Computed values

PBEsol0 predicts that monoclinic Cd2SrCs2S4 [C2/m, #12] (on the lattice of Cs2SrZn2S4) has a calculated smallest direct gap of 3.639 eV.
DD-PBE0 predicts that orthorhombic silicon(IV) sulfide [Ibam, #72] (-1.5% uniaxial strain along [010]) has a calculated smallest direct gap of 4.862 eV.
N12 predicts that monoclinic InLaSe2 [P21/m, #11] has a calculated smallest direct gap of 1.148 eV.
PBE0 gives rhombohedral Ba2SbBr [R-3m, #166] a calculated smallest direct gap of 2.300 eV.
evGW0@r²SCAN gives CdP2 [Pna21] (-0.5% uniaxial strain along [010]) a calculated smallest direct gap of 2.551 eV. As measured, unstrained CdP2 (P43212) has a band gap of 2.02 eV (single crystal, 293 K).
HSE06+D3(BJ) predicts that orthorhombic InSbS3 [Cmc21, #36] has a calculated smallest direct gap of 1.767 eV and a hole mass (harmonic mean over directions) of 0.490 m_e.
HSE predicts that triclinic Lu3YS8 [P1, #1] has a calculated smallest direct gap of 3.144 eV.
MS0 predicts that zinc-blende SiGe [F-43m] has a calculated smallest direct gap of 2.710 eV.
HSE gives orthorhombic TiNa2K2Te4 [C222, #21] (+2% biaxial strain in the (100) plane) a calculated smallest direct gap of 2.267 eV, an energy relative to the unstrained cell of 1.397 meV/atom and a mean in-plane stress, positive in tension of 0.263 GPa.
HSE06+D3 predicts that trigonal Al2Mg2S2Se3 [P-3m1, #164] (-1.5% uniaxial strain along [1-100]) has a calculated smallest direct gap of 2.452 eV, an energy relative to the unstrained cell of 1.499 meV/atom and a uniaxial stress, positive in tension of -1.423 GPa.
HSE predicts that rhombohedral caesium lead bromide [R-3c, #167] has a calculated smallest direct gap of 2.628 eV.
HSE gives tetragonal AlInAu2Se4 [I-4, #82] a calculated smallest direct gap of 0.492 eV and a hole mass (harmonic mean over directions) of 0.181 m_e.
evGW0@r²SCAN predicts that tetragonal ZnMgO2 [P4/mmm, #123] (+1% uniaxial strain along [110], other dimensions held) has a calculated smallest direct gap of 5.200 eV. Measurements on ZnMgO2 (alloy, P63mc) find a band gap of 4.5 eV (film).
HSE predicts that Al3PAsSb [Cm] (at 1.5 GPa) has a calculated smallest direct gap of 1.431 eV.
HSEsol+SOC gives trigonal Hg7MgSSe7 [P3m1, #156] (remark: doubtful: the gap is so narrow that the bands may be crossed or inverted) a calculated smallest direct gap of 0.101 eV.
evGW0@r²SCAN gives orthorhombic MoV2O8 [Cmm2, #35] (-2.25% uniaxial strain along [010], other dimensions held) a calculated smallest direct gap of 2.946 eV.
DD-RSH-CAM predicts that hexagonal magnesium boronitride [P63/m, #176] has a calculated smallest direct gap of 4.422 eV.
HISS predicts that tetragonal Cu2BaSiS4 [I-42m, #121] has a calculated smallest direct gap of 2.866 eV.
HSE predicts that orthorhombic Be2PN3 [Cmc21, #36] (at 10 GPa) has a calculated smallest direct gap of 6.489 eV.
vdW-DF-cx gives hexagonal Ba3NAs [P63/mmc, #194] a calculated smallest direct gap of 0.831 eV.
HSE12s gives Li4AgCl5 [R3m] (+1% uniaxial strain along [1-100]) a calculated smallest direct gap of 4.401 eV.
DD-PBE0 predicts that hexagonal CdBaOSe [P63mc, #186] (-0.75% biaxial strain in the (0001) plane) has a calculated smallest direct gap of 2.965 eV.
HSE predicts that trigonal PbLaSbO6 [P312, #149] has a calculated smallest direct gap of 3.806 eV.
HSE gives triclinic magnesium pyrovanadate [P-1, #2] (+0.8% uniaxial strain along [100]) a calculated smallest direct gap of 4.322 eV.
optPBE-vdW predicts that rhombohedral Zn2HgMg2O5 [R3m, #160] (at 12 GPa) (remark: doubtful: the gap is so narrow that the bands may be crossed or inverted) has a calculated smallest direct gap of 0.079 eV.
LDA predicts that orthorhombic TlK2Cl3 [Immm, #71] (+1.5% biaxial strain in the (100) plane) has a calculated smallest direct gap of 3.767 eV.
AM05 predicts that rhombohedral Al3InPSb3 [R3m, #160] (-1% uniaxial strain along [11-20]) has a calculated smallest direct gap of 0.247 eV.
evGW0@PBEsol gives trigonal Hf2LiN3 [P-3m1, #164] a calculated smallest direct gap of 3.752 eV.
HSE gives trigonal Ga3InP3Sb [P3m1, #156] (-1.6% biaxial strain in the (11-20) plane) a calculated smallest direct gap of 0.247 eV, an energy relative to the unstrained cell of 6.205 meV/atom and a mean in-plane stress, positive in tension of -2.634 GPa.
HSE gives monoclinic NbLaSr2O6 [C2/m, #12] a calculated smallest direct gap of 4.903 eV.
HISS predicts that tetragonal barium metatitanate has a calculated smallest direct gap of 4.586 eV. Experiment gives it a smallest direct gap of 3.05 eV (tetragonal, single crystal, 298 K, from k^2 extrapolation, optical absorption edge).
HSE gives tetragonal Sn2ZnMgAs4 [I-4, #82] (+2% biaxial strain in the (100) plane) a calculated smallest direct gap of 0.752 eV, an energy relative to the unstrained cell of 5.115 meV/atom and a mean in-plane stress, positive in tension of 1.541 GPa.